First-principles data

Formula & Symmetry & Case & Functional & Remark & Result & experiment \\
\hline
Cu2ZnGeTe4 & I-42m & Nb substituting for Zn, 1 in 5 & r2SCAN & - & cell parameter a 6.057 angstrom; c lattice constant 12.02 angstrom; mean dopant-site bond length (CN = 4) 2.657 angstrom; change in average atomic volume 1.183 % & - \\
LaCu₂Zn₂ & No. 139 & cobalt incorporated on the copper sublattice (CoCu), 1 in every 10 substituted & r2SCAN & - & cell parameter a 4.108 angstrom; c lattice constant 10.63 angstrom; mean dopant-site bond length (CN = 5) 2.481 angstrom; change in average atomic volume -0.905 % & - \\
Ni3In & P63/mmc & Mo substituting for In, 1 in 6 & PBEsol & - & cell parameter a 5.213 angstrom; c lattice constant 4.173 angstrom; mean dopant-site bond length (CN = 12) 2.547 angstrom; change in average atomic volume -1.779 % & - \\
Al2O3 & Pm & Hg substituting for Al (site 6 of 6), 1 in 12 & r2SCAN & - & cell parameter a 7.442 angstrom; lattice parameter b 3.145 angstrom; c lattice constant 7.516 angstrom; mean dopant-site bond length (CN = 6) 2.212 angstrom; change in average atomic volume 5.814 % & - \\
La₂AsTe & No. 166 & - & r2SCAN & - & cell parameter a 4.446 angstrom; c lattice constant 22.39 angstrom; mass density 6.241 g/cm^3; mean nearest-neighbour distance 3.118 angstrom; minimum atomic pair distance r_min 3.059 angstrom & - \\
Nb₇Ir₆ & No. 166 & - & r2SCAN & - & cell parameter a 5.275 angstrom; c lattice constant 26.65 angstrom; mass density 13.99 g/cm^3; mean nearest-neighbour distance 2.648 angstrom; minimum atomic pair distance r_min 2.591 angstrom & - \\
Y₂AgZn₄Al₃ & No. 115 & - & r2SCAN & - & cell parameter a 4.159 angstrom; c lattice constant 10.74 angstrom & - \\
Si₂CGe & No. 8 & - & r2SCAN & - & cell parameter a 5.991 angstrom; lattice parameter b 3.459 angstrom; c lattice constant 23.55 angstrom & - \\
silver iodide & No. 186 & - & r2SCAN+D3(BJ) & - & cell parameter a 4.458 angstrom; c lattice constant 14.87 angstrom & - \\
MgCeCu₂ & No. 194 & - & PBEsol & - & cell parameter a 4.557 angstrom; c lattice constant 8.285 angstrom; mass density 6.497 g/cm^3; mean nearest-neighbour distance 2.715 angstrom; minimum atomic pair distance r_min 2.655 angstrom & a = 4.657, c = 8.654 Å (polycrystal, X-ray diffraction) \\
La2Sn5 & P2/m & Hf substituting for La (12-fold site), 1 in 8 & PBEsol & - & cell parameter a 4.614 angstrom; lattice parameter b 4.661 angstrom; c lattice constant 17.50 angstrom; mean dopant-site bond length (CN = 12) 3.231 angstrom; change in average atomic volume -1.519 % & - \\
wurtzite-stannite Ag₂HgSnS₄ & - & chlorine incorporated on the sulfur sublattice (ClS) (site 2 of 3), 1 in every 16 substituted & r2SCAN & - & cell parameter a 8.153 angstrom; lattice parameter b 7.270 angstrom; c lattice constant 6.848 angstrom; mean dopant-site bond length (CN = 4) 2.974 angstrom; change in average atomic volume 2.528 % & - \\
Na₂FeSe₂ & No. 72 & - & HSE06 & not the ground state & cell parameter a 6.746 angstrom; lattice parameter b 12.01 angstrom; c lattice constant 5.757 angstrom & - \\
potassium silver carbonate & No. 54 & - & r2SCAN & - & cell parameter a 5.685 angstrom; lattice parameter b 10.30 angstrom; c lattice constant 5.875 angstrom & - \\
Sc₃PTe & No. 2 & - & r2SCAN & - & cell parameter a 3.929 angstrom; lattice parameter b 6.403 angstrom; c lattice constant 8.694 angstrom & - \\
MgZn₂Al₂ & No. 139 & - & r2SCAN & - & cell parameter a 3.885 angstrom; c lattice constant 11.61 angstrom & - \\
Ni4In3Bi3 & Pm & - & PBEsol & - & cell parameter a 4.980 angstrom; lattice parameter b 4.176 angstrom; c lattice constant 9.595 angstrom; conventional-cell β 97.58 deg & - \\
orthorhombic lanthanum vanadite & - & - & PBEsol & not the ground state & cell parameter a 5.496 angstrom; lattice parameter b 7.771 angstrom; c lattice constant 5.489 angstrom; mass density 6.739 g/cm^3; mean nearest-neighbour distance 2.063 angstrom; minimum atomic pair distance r_min 1.979 angstrom & a = 5.558, b = 7.834, c = 5.549 Å (diffraction, on the paper's own axes) \\
L11 PtCu & R-3m & Cd substituting for Pt, 6.25% Cd & r2SCAN & - & cell parameter a 2.733 angstrom; c lattice constant 12.73 angstrom; mean dopant-site bond length (CN = 12) 2.721 angstrom; change in average atomic volume 0.887 % & - \\
BaMo₃Te₃ & No. 176 & - & r2SCAN & - & cell parameter a 9.658 angstrom; c lattice constant 4.599 angstrom; mass density 7.224 g/cm^3; mean nearest-neighbour distance 2.865 angstrom; minimum atomic pair distance r_min 2.636 angstrom & a = 9.41, c = 4.57 Å \\
Zr₃TiSeTe₇ & No. 156 & - & r2SCAN+D3(BJ) & - & cell parameter a 3.908 angstrom; c lattice constant 26.37 angstrom & - \\
Ga₃AlAs₂Sb₂ & No. 5 & zinc incorporated on the gallium sublattice (ZnGa) (site 2 of 2), 1 in every 12 substituted & r2SCAN & - & cell parameter a 13.20 angstrom; lattice parameter b 5.895 angstrom; c lattice constant 5.897 angstrom; mean dopant-site bond length (CN = 4) 2.537 angstrom; change in average atomic volume -0.244 % & - \\
BeHg₃S₄ & No. 1 & aluminum incorporated on the mercury sublattice (AlHg) (site 3 of 3), 1 in every 12 substituted & r2SCAN & - & cell parameter a 3.999 angstrom; lattice parameter b 6.941 angstrom; c lattice constant 6.922 angstrom; mean dopant-site bond length (CN = 4) 2.266 angstrom; change in average atomic volume 0.162 % & - \\
NaScAs₂O₇ & No. 5 & tin incorporated on the arsenic sublattice (SnAs), 25% Sn substitution & HSE06 & - & cell parameter a 6.851 angstrom; lattice parameter b 9.003 angstrom; c lattice constant 4.974 angstrom; mean dopant-site bond length (CN = 4) 1.963 angstrom; change in average atomic volume 3.921 % & - \\